When orthorhombic Ag1 Ni5 (Cmmm, no. 65) (same cell size and shape as Ni5In) is calculated with DFT (PBEsol), the density of states within about 0.2 eV of the Fermi level is 1.738 states/eV per atom, the spin polarisation near the Fermi level is -79.39 % and the largest spin moment on one atom is 0.619 μB.
We ran DFT-LDA on ZnGa2Te4 (P-42m) and found that its volume is 29.0 Å³/atom.
We ran HSE06 hybrid DFT on cubic Co2 In1 Mn1 (Fm-3m, no. 225) (remark: doubtful) and found that its formation energy is -0.16 eV/atom.
We ran HSE06 hybrid DFT on cubic Al1 O4 Ta1 (F-43m, no. 216) and found that its formation energy is -3.02 eV/atom.
We ran HSE06 hybrid DFT on orthorhombic O2 Sr1 Zn1 (Pnma, no. 62) and found that its calculated smallest direct gap is 3.848 eV. In the lab, O2 Sr1 Zn1 (Pnma) shows a band gap of 3.95 eV (nanostructure, optical absorption edge).
When rhombohedral Ag1 P1 Sr2 (R-3m, no. 166) is calculated with r2SCAN meta-GGA, the volume is 33.0 Å³/atom.
When Rb4HCl2Br (P2/m) (+1% uniaxial strain along [100], other dimensions held) is calculated with vdW-DF3-opt1, the calculated band gap is 3.47 eV.
We ran DFT (PBEsol) on trigonal Al1 N3 Sc2 (P-3m1, no. 164) (-1% equibiaxial strain in (0001)) and found that its volume is 10.0 Å³/atom.
We ran mTASK on cubic P4 Pb3 (P-43m, no. 215) and found that its calculated smallest direct gap is 0.624 eV.
We ran r2SCAN meta-GGA on rhombohedral Cd1 O1 (R3m, no. 160) and found that its lowest optical phonon at the zone centre (negative if imaginary) is 33.51 cm⁻¹.
When tetragonal Ce1 Mg1 Sn1 (I4/mmm, no. 139) (+2% equibiaxial strain in (100)) is calculated with DFT (PBEsol), the calculated band gap is 0.00 eV.
We ran DFT (PBEsol) on SrReF6 (R-3) (remark: doubtful) and found that its hole mass (harmonic mean over directions) is 8.647 m_e.
When wurtz-stannite MgCu2SiSe4 (ε_[010] = -1.2%, uniaxial) is calculated with r2SCAN meta-GGA, the longest distance from Mg to its first shell of neighbours is 2.607 Å and the mean transverse strain is 0.368 %.
We ran AM05 on monoclinic Hf1 O8 Sr1 V2 (C2/m, no. 12) and found that its calculated band gap is 3.17 eV.
When hexagonal Te1 Zn1 (P6422, no. 181) (ε_[0001] = +2.25%, uniaxial) is calculated with PET-MAD-S 1.6 (machine-learned potential), the energy relative to the unstrained cell is 2.988 meV/atom and the uniaxial stress, positive in tension is 1.682 GPa.
We ran PET-OMAD-S (machine-learned potential) on Cd2Pb2SeTe3 (R3m) (remark: without LO-TO splitting) and found that its highest zone-center phonon is 168 cm-1.
We ran CHGNet 0.3.0 (machine-learned potential) on tetragonal Ni1 Si1 Sr1 (P4/nmm, no. 129) (-1% equibiaxial strain in (001)) (remark: doubtful: it relaxed to a cell whose proportions differ from the given one's by over 8%) and found that its lowest optical phonon at the zone centre (negative if imaginary) is -32.98 cm⁻¹.
When KTaO3 (Pm-3m) (-1.5% biaxial strain in the (110) plane) is calculated with r2SCAN meta-GGA, the density is 7.119 g/cm³, the mean distance to the nearest neighbour is 2.141 Å, the shortest distance from Ta to its first shell of neighbours is 1.968 Å, the longest distance from Ta to its first shell of neighbours is 1.993 Å and the strain normal to the (110) plane is 1.002 %. In the lab, unstrained KTaO3 (cubic perovskite, Pm-3m) shows a density of 7.012 g/cm³.
We ran DFT-LDA on tetragonal P1 Te1 (I4/mmm, no. 139) and found that its formation energy is 0.22 eV/atom.
We ran DFT (PBEsol) on FeNbF6 (Fm-3m) (+1% biaxial strain in the (001) plane) (remark: without LO-TO splitting) and found that its highest zone-center phonon is 544 cm-1.
When half-Heusler HfRhBi is calculated with HSE06 hybrid DFT, the calculated band gap is 0.78 eV.
We ran HSE06 hybrid DFT on rhombohedral As1 Cd1 N1 Th1 (R-3m, no. 166) and found that its volume is 20.8 Å³/atom.
We ran HSE06 hybrid DFT on tetragonal Al2 S4 Sr1 (I422, no. 97) and found that its calculated band gap is 4.97 eV.
When zincblende InN (ε_[111] = +2.4%, uniaxial) is calculated with MS0, the energy relative to the unstrained cell is 4.722 meV/atom and the uniaxial stress, positive in tension is 4.612 GPa.